Calculated properties

rhombohedral Ag4AlGa3O4Se4 in R3m
functional: PBE+D3(BJ)
density: 6.451 g/cm³
mean distance to the nearest neighbour: 2.362 Å
lattice constant a: 6.068 Å
lattice constant c: 25.37 Å
mean distance from Al to its 3 nearest neighbours: 1.823 Å
mean distance from Ga to its 3 nearest neighbours: 1.937 Å

lacunar spinel V4GaS8 in F-43m
functional: DFT-LDA
magnetic moment: 0.00 μB/atom
expt.: saturation moment per atom 0.062 μB

orthorhombic TiPtSi(001) surface in Pnma, 7.3 Å slab
functional: DFT-LDA
remark: doubtful: it includes the strain energy of another functional's geometry
surface energy: 2.79 J/m2

orthorhombic TiTaW2 in Cmm2
functional: SevenNet-0 (machine-learned potential)
formation energy: -0.12 eV/atom

orthorhombic CaZnF4 in Cmmm
functional: GGA-PBEsol
lattice constant a: 6.873 Å
lattice constant b: 7.046 Å
lattice constant c: 3.348 Å
density: 3.717 g/cm³
mean distance to the nearest neighbour: 2.062 Å
shortest distance between two atoms: 1.980 Å

trigonal ordered SnSe0.5S1.5 in P-3m1
functional: PBE+D3(BJ)
lattice constant a: 7.421 Å
lattice constant c: 5.874 Å
density: 4.891 g/cm³
mean distance to the nearest neighbour: 2.612 Å
mean spacing of the layers: 5.874 Å

orthorhombic Ni6CuIn3Au2 in Pmm2
functional: r²SCAN
remark: doubtful: it includes the strain energy of another functional's geometry
formation energy: 0.01 eV/atom

trigonal HfWC in P3m1
functional: GGA-PBEsol
volume: 13.8 Å³/atom

trigonal Cd2HgSeTe2(11-20) surface in P3m1, 6.7 Å slab
functional: DFT-LDA
ionization potential: 5.43 eV

NiSnSb2 in R3m, (11-20) surface, 6.3 Å film
functional: DFT-LDA
calculated band gap: 0.00 eV

rhombohedral GaInO3 in R32
functional: MACE-MPA-0 (machine-learned potential)
formation energy: -1.82 eV/atom

orthorhombic SrNiO2(001) surface in Cmcm, 7.4 Å slab
functional: PW91
ionization potential: 3.43 eV

hexagonal BaTaS3(10-10) surface in P63/mmc, 5.9 Å slab
functional: GGA-PBEsol
mean distance to the nearest neighbour: 2.602 Å
distance between the film's outermost nuclei: 4.020 Å
shortest distance between two atoms: 2.456 Å

tetragonal AgCuIn4 in I422
functional: r²SCAN
density of states within about 0.2 eV of the Fermi level: 0.371 states/eV per atom

GeSb2Se2Te2 in R-3m, neutral Se-on-Te antisite, 28-atom cell
functional: r²SCAN
remark: doubtful: the cells may differ in a second way, such as a distortion that only some of them made, so their differences needn't come from the stated change
density of states within about 0.4 eV of the Fermi level: 0.272 states/eV per atom

tetragonal GeSi2N4 in I-42d, Al replacing Ge (AlGe), substitution level 1/4
functional: GGA-PBEsol
net spin moment of the cell: 0.999 μB
largest spin moment on one atom: 0.031 μB

Sc2CuGeN4 in P-6m2, (11-20) surface, 8.5 Å film
functional: PET-OMAD-S (machine-learned potential)
surface energy: 0.94 J/m2

3R-MoSe2 in R3m
functional: r2SCAN+rVV10
calculated smallest direct gap: 1.646 eV
expt.: MoSe2 (P63/mmc): smallest direct gap 1.47 eV (single crystal, optical absorption)

trigonal ordered Si0.5Sn0.5 in P3m1
functional: DFT-LDA
density of states within about 0.4 eV of the Fermi level: 0.125 states/eV per atom

triclinic GaAl3P2As2 in P1, Cd replacing Al (CdAl) (next to 1 As and 3 P), substitution level 1/12
functional: GGA-PBEsol
lattice constant a: 3.953 Å
lattice constant b: 6.849 Å
lattice constant c: 6.834 Å
mean distance from the doped site to its 4 nearest neighbours: 2.534 Å
change in volume per atom: 1.122 %

LiSrIn3P4 in P-43m
functional: PBE+D3
formation energy: -0.50 eV/atom

cubic CaCl2(111) surface in Fm-3m, 3.8 Å slab
functional: PW91
electron affinity: 2.50 eV

AlIn in P4/mmm
functional: RPBE
density of states within about 0.4 eV of the Fermi level: 0.455 states/eV per atom
highest zone-centre vibration of the computed cell: 174.6 cm⁻¹

rhombohedral BaGeF6(11-20) surface in R-3m, 3.7 Å slab
functional: HSE06@PBE
calculated smallest direct gap: 8.211 eV